Calculations on monoclinic scandium sesquioxide (uniaxial strain ε = +1.5% along [001]) with HISS yield a computed smallest direct gap of 6.357 eV. When unstrained Sc2O3 (cubic, Ia-3) is measured, the band gap is 6.0 eV.

Calculations on trigonal In2Al2PSb3 (space group P3m1, no. 156) with DFT-HSE06 yield a computed smallest direct gap of 0.245 eV.

Calculations on AgIrS2 (space group R-3m) (on the lattice of NaIrS2) with DFT-HSE06 yield a computed smallest direct gap of 1.528 eV.

With PBEsol+D3(BJ), we obtain for tetragonal KCl2 (space group I4/mmm, no. 139) a computed smallest direct gap of 2.151 eV.

With DFT (LDA), we obtain for CuGaCl4 (space group I-4) (+2% biaxial strain in the (001) plane) a computed smallest direct gap of 2.011 eV.

Calculations on monoclinic Sr2SnO2SeS (space group Cm, no. 8) (+1% (100) biaxial strain) with DFT-HSE06 yield a computed smallest direct gap of 3.047 eV.

Calculations on tetragonal AlO (aluminium(II) oxide) (space group I4/mmm, no. 139) with DFT-PBEsol yield a computed smallest direct gap of 3.178 eV.

Calculations on trigonal GaAl3N2P2 (space group P3m1, no. 156) with HISS+SOC yield a computed smallest direct gap of 0.517 eV.

Calculations on 2H-silver aluminium oxide (strained +3.38% in shear between [11-20] and [0001]) with PBE0 yield a computed smallest direct gap of 4.903 eV.

Calculations on orthorhombic perovskite potassium metaniobate (-1.2% (001) biaxial strain) with revTPSS yield a computed smallest direct gap of 3.037 eV.

With HISS+SOC, we obtain for Cd2TiSe2S2 (space group Fmm2) (on the lattice of Cd2SnSe2S2) a computed smallest direct gap of 2.926 eV.

With PBEsol0, we obtain for CdZn3O4 (space group R-3m) (remark: doubtful) a computed smallest direct gap of 2.631 eV. When CdZn3O4 (alloy, P63mc) is measured, the band gap is 2.46 eV (film, near-band-edge luminescence).